Computed values

Within PBE+D3(BJ), InGaSe2 in P-6m2, hexagonal is found to have an average volume per atom of 26.9 Å³/atom.

Y166 in P6/mmm, hexagonal (uniaxially strained by +2.4% along [0001]) was studied in PBE, where its average volume per atom equals 18.1 Å³/atom.

Li5Ag3MnO6 in Cc, monoclinic was studied in PBE+U, where its average volume per atom equals 12.3 Å³/atom.

NbP in I41md (-0.8% biaxial strain in the (100) plane) was studied in PBEsol, where its average volume per atom equals 15.4 Å³/atom.

Within PBE, ZrAl2Sn in Pmm2 is found to have an average volume per atom of 20.2 Å³/atom.

Within AM05, Pd4GeTi in P-6m2, hexagonal (at p = 9 GPa) is found to have an average volume per atom of 14.0 Å³/atom.

Within PBE+D3(BJ), Zr2WMoS8 in P3m1, trigonal (at p = 3 GPa) is found to have an average volume per atom of 18.3 Å³/atom.

platinum silicide in F-43m, cubic was studied in PET-OMat-S (machine-learned potential), where its average volume per atom equals 19.9 Å³/atom. Experiment gives PtSi (Pnma) a volume of 14.95 Å³/atom (diffraction).